tetragonal Si1 Ta4 Te4 in P4/m, #83, without spin polarization
functional: r2SCAN+rVV10
density: 7.90 g/cm³
cohesive energy: 5.91 eV/atom
states at Fermi level: 0.094 per eV per atom

triclinic Cu1 La8 Na3 Nb4 O24 in P-1, #2, (011) surface plane
functional: r²SCAN
surface energy: 0.98 J/m2

tetragonal potassium disilicate in I4/m, #87
functional: HSE06
theoretical least direct gap: 5.73 eV

triclinic B1 F1 H1 O4 V1 in P-1, #2, (111) surface plane
functional: r2SCAN+U+rVV10
surface energy: 0.22 J/m2

Ti8P9 in C2/m
functional: r²SCAN
density: 3.94 g/cm³
energy above competing phases: 82 meV/atom
cohesive energy: 5.15 eV/atom
states at Fermi level: 0.41 per eV per atom

monoclinic Cs1 Ta3 Te3 in P2$_{1}$/m, #11
functional: r2SCAN+rVV10
magnetic moment: 0.00 μB/atom

orthorhombic Ca4 Na1 S4 Si1 in Pban, #50, neutral S monovacancy
functional: r²SCAN
change of the net moment by a vacancy: 0.00 μB

orthorhombic Ru5 Si3 in Pbam, #55
functional: r²SCAN
formation energy: -0.46 eV/atom

trigonal Ge11 Hf2 O30 Pb2 in P-31m, #162
functional: r2SCAN+rVV10
shear modulus: 120 GPa
Young's modulus: 307 GPa

orthorhombic B4 Cs3 K1 Na8 O12 in Pmm2, #25, F substitutional on O
functional: the study of a defect in HSE06 (on r2SCAN's structures)
dopant donor level below the conduction-band bottom, by HSE06: 0.61 eV
defect's acceptor level by HSE06, above the valence-band top: 4.49 eV
defect's deepest level by HSE06, from the nearer band edge: 0.61 eV

triclinic Au1 Ba6 Bi5 Cl30 in P-1, #2
functional: HSEsol
formation energy: -1.70 eV/atom

Sc8Hf2N9 in P-1
functional: r²SCAN
volume: 12.1 Å³/atom

V5Si3 in I4/mcm
functional: r²SCAN
magnetic moment: 0.00 μB/atom

hexagonal As1 B5 N4 Zr8 in P6$_{3}$/mmc, #194
functional: r²SCAN
bulk modulus: 221 GPa

BaCd4Al12TeSe8S12 in Fmm2
functional: r²SCAN
volume: 25.2 Å³/atom

SrNdScGeO6 in Pc
functional: HSE06
remark: 4f levels left out
theoretical least direct gap: 6.18 eV

RaGeO3 in R-3m
functional: r²SCAN
density-of-states mass of the electrons: 0.30 mₑ
density-of-states mass of the holes: 3.25 mₑ
electrons' least distance to the next band, among the states near their edge: 3.37 eV
electron mass in the lightest direction: 0.27 mₑ
electron mass in the heaviest direction: 0.41 mₑ
distance from the electrons' edge to the other spin's: 0.00 eV

orthorhombic B1 O6 Tm3 in Cmc2$_{1}$, #36, (111) surface plane
functional: r²SCAN
surface energy: 1.21 J/m2

MgBeAlF7 in Cmce
functional: HSE06
volume: 11.3 Å³/atom

orthorhombic indium(I) iodide in Cmcm, #63, (150) surface plane
functional: r2SCAN+rVV10
surface energy: 0.28 J/m2

BaZnSbF in P4/nmm
functional: r2SCAN+rVV10
volume: 23.7 Å³/atom
measured: volume 24.08 Å³/atom (293 K, diffraction)

In2SeS in P3m1
functional: r2SCAN+rVV10
magnetic moment: 0.00 μB/atom

VIr4Be3 in Pmmn
functional: r²SCAN
bulk modulus: 278 GPa

tetragonal Si23 Ta41 in P422, #89
functional: r²SCAN
density: 13.12 g/cm³
cohesive energy: 7.39 eV/atom
states at Fermi level: 0.33 per eV per atom

GdAg4Ir3(SO4)8 in C2/m
functional: HSEsol
formation energy: -1.31 eV/atom

ZrReN3 in Cmcm, (132) surface
functional: r²SCAN
surface energy: 1.27 J/m2

tetragonal In12 Sn3 Zr5 in I4/m, #87, (121) surface plane
functional: r²SCAN
surface energy: 0.98 J/m2

LiRe2Al in F-43m
functional: r²SCAN
density: 12.38 g/cm³
energy above competing phases: 7 meV/atom
cohesive energy: 5.29 eV/atom
states at Fermi level: 0.20 per eV per atom

monoclinic Ba2 O6 Th1 Zr1 in P2$_{1}$/c, #14, neutral O monovacancy, at the O-rich extreme
functional: r²SCAN
formation energy: 6.95 eV

triclinic N35 Ti29 in P-1, #2
functional: OFR2
magnetic moment: 0.00 μB/atom

rhombohedral Rh2 Si3 Te3 in R-3, #148
functional: r2SCAN+rVV10
volume: 21.3 Å³/atom

trigonal Ca2 Mg1 S2 Se1 in P3m1, #156
functional: r²SCAN
magnetic moment: 0.00 μB/atom